Calculated properties

| Compound | Symmetry | Functional | Formation enthalpy [eV/atom] | measured |
|---|---|---|---|---|
| CsHoZnTe3 | Cmcm | LAK | -1.23 | - |
| Co3Al2Si3O12 garnet | - | r²SCAN+rVV10 | -2.57 | - |
| HoFeO3 (holmium iron oxide) | Pnma | HSE06+D3 | -2.85 | formation enthalpy = -1364 kJ/mol (298.15 K, solid-state electrochemical cells and DSC) |
| double perovskite Cs2NaFeCl6 | Fm-3m | r²SCAN+D3 | -1.91 | - |
| HfMo2 | Fd-3m | LAK | -0.16 | formation enthalpy = -19.2 kJ/mol (powder, high-temperature direct synthesis calorimetry) |
| CoGa3 | P42/mnm | PET-OMat (a learned potential that was trained on PBE), at its own relaxed structure and not DFT's | -0.26 | formation enthalpy = -0.305 eV per atom (give or take 0.023, by high-temperature direct synthesis calorimetry) |
| corundum-type V2O3 | R-3c | PBE+U | -2.48 | formation enthalpy = -1228 kJ/mol (298 K) |
| CdI2-type MgI2 | P-3m1 | r²SCANh | -1.27 | formation enthalpy = -86 kcal/mol (298 K) |